With GGA-PBE, we obtain for a (010)-oriented surface of Zn2SiO4 [#55] (9.4 Å thick) (remark: doubtful: it includes the strain energy of another functional's geometry) a surface energy of 0.9 J m⁻².

Calculations on B2 CuPd [#221] with EAM (force field) yield an atomic volume of 14 Å³/atom. As measured, it has a volume of 13.34 Å³/atom (diffraction).

With PBE+D3(BJ), we obtain for a 2D form of PtAsBr [#156] (4-layer-thick film) a cleavage energy Ecl of 0.5 J m⁻².

With LDA, we obtain for Fe_Pt (site 2 of 3) in Pt3SeS5 [#156] (with 16.7% iron) a D(E) averaged from about 0.4 eV below to about 0.4 eV above EF of 0.318 states/eV per atom, a spin polarization ratio near the Fermi energy of -43.29 %, a total magnetic moment per cell of 1.4 μ_B and a largest local spin magnetic moment μ_spin of 1.341 μ_B.

With PET-OMAD-S (machine-learned potential), we obtain for GaBAl6N8 [#6] an atomic volume of 10 Å³/atom.

Calculations on neutral V_Ge (next to 4 Ge) in Ge7C [#215] (32-atom host supercell) with GGA-PBEsol yield a D(E) averaged from about 0.4 eV below to about 0.4 eV above EF of 0.276 states/eV per atom.

Calculations on Ba2ZrNbO6 [P4/mmm] with r²SCAN yield a D(E) averaged from about 0.4 eV below to about 0.4 eV above EF of 0.206 states/eV per atom.

With PBE+D3, we obtain for a thin film exposing the (10-10) face of CuAuSb2 (approx. thickness 11 Å, Pb instead of the outermost Sb) a work function of 3.8 eV.

Calculations on BiSnSbTe4 [#12] with rev-vdW-DF2 yield a ΔHf of -0.2 eV per atom.

Calculations on a (11-20)-oriented surface of Sn2CuAu [#187] (4.3 Å thick) with GGA-PBEsol (remark: doubtful: it includes the strain energy of another functional's geometry) yield a surface energy of 0.9 J m⁻².

Calculations on a (110) film of ZnSnSb2 (about 9 Å thick, with P for the outermost Sb) with HSE06@PBE yield an electron affinity χ of 4.4 eV.

With HSE06@PBE, we obtain for a thin film exposing the (0001) face of SiO2 (~7 Å thick) a calculated minimum vertical band gap of 5.562 eV.

Calculations on the (11-20) surface of AgIn [P-6m2] (6.5 Å film) with r²SCAN (remark: doubtful: it includes the strain energy of another functional's geometry) yield a surface energy of 0.5 J m⁻².

Calculations on Ni4GeSi3 [Pm] with GGA-PBEsol yield an average distance from Ni to its 10 nearest neighbors of 2.483 Å.

With GGA-PBE, we obtain for Ag4GeCS6 [#8] (remark: doubtful) a hole effective mass (harmonic mean over directions) of 0.706 mₑ.

With GLLB-SC, we obtain for a 2D form of Ga6TeSe5 a calculated band-gap energy of 2.8 eV.

Calculations on Pd2CoTi3Ge3 [#38] with SevenNet-0 (machine-learned potential) yield a G_VRH of 33.53 GPa, a VRH Young's modulus of 92.85 GPa, a highest zone-center phonon frequency of the computed cell of 250.0 cm-1, an energy of mixing ΔE_mix (reference states: TiPdGe and TiCoGe, both in space group P31m) of -4.946 meV/atom, a Poisson's ratio νH in the Hill approximation of 0.385 and a polycrystalline longitudinal elastic wave velocity vl of 4.817 km s⁻¹.

With GGA-PBE, we obtain for ScAlN2 [P-4m2] a highest zone-center phonon frequency of the computed cell of 650.5 cm-1 and an energy of mixing ΔE_mix (reference states: AlN and ScN, both in space group F-43m) of 106.2 meV/atom.

With GGA-PBEsol, we obtain for a (010)-oriented surface of FeCo [#65] (8.0 Å thick) (remark: doubtful) a D(E) averaged from about 0.2 eV below to about 0.2 eV above EF of 0.903 states/eV per atom.

Calculations on neutral V_Ge (site 4 of 4) in Sn2Ge7Si7 [#5] (32-atom supercell, referenced to the pure elements) with GGA-PBEsol (remark: doubtful) yield an E_form of 2.0 eV.

With LAK, we obtain for Nb2Ta2Na3KO12 [#115] (remark: doubtful: it includes the strain energy of another functional's geometry) an energy of mixing ΔE_mix (reference states: K2TaNbO6 and Na2TaNbO6, both in space group Fm-3m) of 0.216 meV/atom.

Calculations on Na substituting for Li (next to 5 Li and 4 N) in Li16Nb2N8O [R-3] (1 in 16) with GGA-PBE yield a substitution energy of 1.5 eV.

Calculations on a (010)-oriented surface of SnHfO4 [#14] (7.2 Å thick) with GGA-PBEsol yield an electron affinity χ of 5.4 eV.

Calculations on neutral V_Zr in ZrCaO3 [#156] (biaxially strained by +2% in the (0001) plane (ordered-cell indices), supercell of 30 atoms, chemical potentials of the pure elements) with LDA yield an E_form of 13.0 eV.

With r²SCAN, we obtain for TiGe2 [#71] a D(E) averaged from about 0.2 eV below to about 0.2 eV above EF of 0.503 states/eV per atom and a Fermi-surface average of vF of 6.168 10⁵ m/s.

With GGA-PBEsol, we obtain for Ti2CO [R-3m] an atomic volume of 10 Å³/atom.

With GGA-PBE, we obtain for P_C in a sheet of C (1 in every 54 substituted) a unit cell dimension a of 2.474 Å, a thickness between the outermost atoms of 1.250 Å, an average of the 3 shortest interatomic distances from the doping site of 1.734 Å and an areal strain based on area per atom of 0.677 %.

Calculations on the (110) surface of PdNiGe2 [Pmm2] (4.8 Å film) with PET-OMat-S (machine-learned potential) yield a surface energy of 0.6 J m⁻².

Calculations on a sheet of MoSe2 [P21/m] (1 layer) with LDA yield a work function of 5.4 eV. In experiments on MoSe2 (hexagonal monolayer, P63/mmc), the work function is 4.27 eV (monolayer, 300 K, UPS secondary electron onset).

With SCAN, we obtain for Ga6IrCo [#31] an atomic volume of 16 Å³/atom.

With GGA-PBE, we obtain for Sr5Sb3O12 [#2] a unit cell dimension a of 5.896 Å, a unit cell dimension b of 5.987 Å, a lattice parameter c of 8.392 Å, a volumetric mass density of 5.579 g/cc, an average nearest-neighbor distance of 2.147 Å and an average distance from Sb to its 6 nearest neighbors of 2.092 Å.

Calculations on a (100)-oriented surface of Ni2GeSi [#31] (8.5 Å thick) with GGA-PBE yield a surface energy of 1.6 J m⁻².